DFT results

NpRh2Si2 (I4/mmm, tetragonal) by HSE12 -> D(E) averaged from about 0.2 eV below to about 0.2 eV above E_F 0.272 states/eV per atom, spin polarisation near the Fermi level 1.09 %, highest spin magnetic moment among all atomic sites 3.763 Bohr magnetons
TiRuSi (Pnma, orthorhombic) by HSE (remark: doubtful: the average over energy may be far from the value at the Fermi level itself, and can even change the other way) -> D(E) averaged from about 0.4 eV below to about 0.4 eV above E_F 0.192 states/eV per atom
Fe5Al4Si (P4/mmm, tetragonal) by PBEsol+DMFT -> computed energy gap 0.00 eV
Ag3AsO4 (R3c), -0.5% uniaxial strain along [11-20] by CAM-B3LYP -> computed energy gap 4.48 eV; vs experiment: Ag3AsO4 (P-43n): optical gap = 1.55 eV (from a Tauc plot for direct transitions, at an unstated temperature, by diffuse reflectance, on a powder)